{"compound": "Al2O3", "space_group": "Cmc21", "system": "+3% biaxial strain in the (001) plane", "method": "r2SCAN meta-GGA", "volume per atom [A^3/atom]": 13.7, "experiment": "unstrained Al2O3 (R-3c): volume = 8.47 Å³/atom (300 K, diffraction)"}
{"compound": "Sn2PtSSe5", "space_group": "P3m1", "method": "r2SCAN+rVV10", "volume per atom [A^3/atom]": 24.0}
{"compound": "Ca2PtAuP2", "space_group": "Amm2", "method": "PET-OMat-S (machine-learned potential)", "volume per atom [A^3/atom]": 20.8}
{"compound": "PtAgZn6", "space_group": "P-6m2", "method": "HSE12s+SOC", "volume per atom [A^3/atom]": 14.9}
{"compound": "Ta3Mn3Ir3Al2Tl", "space_group": "Imm2", "system": "-1.5% biaxial strain parallel to (001)", "method": "HSE06 hybrid DFT", "volume per atom [A^3/atom]": 14.4}
{"compound": "K2CsOI", "space_group": "P4/mmm", "method": "BLYP", "volume per atom [A^3/atom]": 37.5}
{"compound": "Sr2Zn3Al", "space_group": "Cm", "method": "PET-MAD-S 1.6 (machine-learned potential)", "volume per atom [A^3/atom]": 23.8}
{"compound": "AgInSn2", "space_group": "P4/mmm", "method": "r2SCAN meta-GGA", "volume per atom [A^3/atom]": 24.3}
{"compound": "TaWMo4", "space_group": "Cmmm", "system": "-3% biaxial strain in the (010) plane", "method": "PET-OMat-S (machine-learned potential)", "volume per atom [A^3/atom]": 15.6}
{"compound": "Rb2KTcO4", "space_group": "I-4", "system": "2.5 GPa", "method": "DFT (PBEsol)", "volume per atom [A^3/atom]": 18.4}
{"compound": "NbMoN", "space_group": "P4/nmm", "system": "-2% biaxial strain parallel to (001)", "method": "BLYP", "volume per atom [A^3/atom]": 12.8}
{"compound": "Y2In2GaN5", "space_group": "R-3m", "system": "-0.75% biaxial strain in the (10-10) plane", "method": "HSE06 hybrid DFT", "volume per atom [A^3/atom]": 12.5}
{"compound": "Ba2ZnO3", "space_group": "Immm", "method": "SevenNet-l3i5 (machine-learned potential)", "volume per atom [A^3/atom]": 18.2, "experiment": "Ba2ZnO3 (C2/c): volume = 17.36 Å³/atom (diffraction)"}
{"compound": "monoclinic indium(II) selenide", "space_group": "C2/m", "method": "optB88-vdW", "volume per atom [A^3/atom]": 27.9}
{"compound": "NbO-type tungsten mononitride", "method": "MACE-MPA-0 (machine-learned potential)", "volume per atom [A^3/atom]": 11.8, "experiment": "WN (P-6m2): volume = 10.23 Å³/atom (diffraction)"}
{"compound": "ZnRh3", "space_group": "P-6m2", "method": "PET-OMat-S (machine-learned potential)", "volume per atom [A^3/atom]": 14.1}
{"compound": "Sc3CoIn2", "space_group": "P4/mmm", "method": "DFT (PBEsol)", "volume per atom [A^3/atom]": 19.3}
{"compound": "cubic zinc(II) sulfide", "method": "r2SCAN meta-GGA", "volume per atom [A^3/atom]": 19.6, "experiment": "volume = 19.84 Å³/atom (diffraction)"}
{"compound": "ordered Hg0.5Zn0.5Se0.75Te0.25", "space_group": "R3m", "method": "HSE06 hybrid DFT", "volume per atom [A^3/atom]": 27.8}
{"compound": "CuPN2", "space_group": "I-42d", "method": "r2SCAN+rVV10", "volume per atom [A^3/atom]": 9.5}
{"compound": "Ti2MoB6", "space_group": "P6/mmm", "method": "DFT-LDA", "volume per atom [A^3/atom]": 8.3}
{"compound": "Fr3CsPt2H4", "space_group": "Amm2", "method": "r2SCAN meta-GGA", "volume per atom [A^3/atom]": 27.4}
{"compound": "Cs2RbRhCl6", "space_group": "Fm-3m", "method": "r2SCAN meta-GGA", "volume per atom [A^3/atom]": 31.8}
{"compound": "AlP", "space_group": "P42/mnm", "method": "PET-OMat-S+D3(BJ) (machine-learned potential)", "volume per atom [A^3/atom]": 21.2}